According to DFT-LDA, K2LiGaF6 [Fm-3m] has an average volume per atom of 11.6 Å3/atom.

According to GGA-PBEsol, thallium(I) astatide [Fm-3m, cubic] has an average volume per atom of 42.5 Å3/atom.

According to SevenNet-0 (machine-learned potential), SrCd5Bi4 [P-3m1, trigonal] (under uniaxial strain of +1% in the [11-20] direction) (remark: doubtful: the cells may differ in a second way, such as a distortion that only some of them made, so their differences needn't come from the stated change) has an average volume per atom of 32.6 Å3/atom.

At the r²SCAN level, PbGeSi [P-3m1, trigonal] (+1.2% (0001) biaxial strain) shows an average volume per atom of 26.7 Å3/atom.

At the r2SCAN+D3(BJ) level, La2SnBr2 [R-3m] (-2% biaxial strain in the (0001) plane) shows an average volume per atom of 35.2 Å3/atom.

According to GGA-PBEsol, NaCrHfTe4 [Cm] (spins ferromagnetic) has an average volume per atom of 29.6 Å3/atom.

According to r2SCAN+D3(BJ), C3Se8 [P-1, triclinic] (at a pressure of 1 GPa) has an average volume per atom of 22.4 Å3/atom.

At the r²SCAN level, La2Pd2Au3 [C2/m, monoclinic] shows an average volume per atom of 21.7 Å3/atom.

Experimentally, unstrained HfTe5 (Cmcm) has a volume of 32.95 Å³/atom (diffraction). At the SCAN+rVV10 level, hafnium pentatelluride [Cmcm, orthorhombic] (under uniaxial strain of -3% in the [100] direction) shows an average volume per atom of 32.6 Å3/atom.

At the HSEsol level, Ta5Pb [Cmmm] shows an average volume per atom of 18.4 Å3/atom.

According to PET-OMat-S (machine-learned potential), Ca2FeRu3Si2P2 [Iba2, orthorhombic] has an average volume per atom of 16.2 Å3/atom.

At the PET-MAD-S 1.6 (machine-learned potential) level, zinc fluorogermanate [P-31c, trigonal] shows an average volume per atom of 11.4 Å3/atom.

According to r²SCAN, Ba3ZnSe4 [R-3c, rhombohedral] (under uniaxial strain of -0.8% in the [0001] direction) has an average volume per atom of 32.6 Å3/atom.

According to r²SCAN, CdCu7O8 [P3m1, trigonal] has an average volume per atom of 11.7 Å3/atom.

At the GGA-PBEsol level, LaFeCN [P4/nmm] (at 10 GPa) shows an average volume per atom of 11.4 Å3/atom.

According to SevenNet-l3i5 (machine-learned potential), HfZrSi4C6 [Cm, monoclinic] (+1% (001) biaxial strain) has an average volume per atom of 12.2 Å3/atom.